Calculated properties

We ran SCAN+rVV10 on As2GaGeRu4Sr2 [No. 38] and found that its cell volume per atom is 18.9 Å^3/atom.
We ran PET-MAD-S 1.6 (machine-learned potential) on In2S5Sn [No. 1] and found that its cell volume per atom is 29.7 Å^3/atom.
We ran PBEsol on Ag2Al2Se3Te [No. 5] and found that its cell volume per atom is 25.4 Å^3/atom.
When AlGa2PSb2 [I-4m2] is calculated with PBEsol, the cell volume per atom is 25.7 Å^3/atom.
When Y10PN [P2/m] is calculated with SG4, the cell volume per atom is 27.9 Å^3/atom.
When AgZn4 [No. 12] is calculated with rVV10, the cell volume per atom is 16.0 Å^3/atom.
When AgInCl4 [I-4] (at 6 GPa) is calculated with PBEsol, the cell volume per atom is 21.9 Å^3/atom.
We ran r2SCAN+rVV10 on Al2Se3 [No. 156] and found that its cell volume per atom is 22.9 Å^3/atom. Measurements on Al2Se3 (Cc) find a volume of 24.63 Å³/atom (diffraction).